DFT results

Task: estimate the r2SCAN result for ordered Cs0.5Rb0.5Ag3S2 (C2/m).
Answer: calculated Eg 2.29 eV

Q: What does PBEsol give for the (10-10) face of Ca4RhAu3 (R-3m) (4.3 Å film)?
A: The calculated Eg is 0.00 eV.

In the lab, CdI2 (P-3m1) shows a band gap of 3.48 eV (an indirect gap, at 77 K, by optical absorption, on a single crystal).
Q: What does LDA give for a freestanding sheet of 2H-cadmium iodide (1 layer)?
A: The calculated Eg is 2.29 eV.

Q: What does HSE06 give for MgHf4N5 (I4/m)?
A: The calculated Eg is 0.00 eV.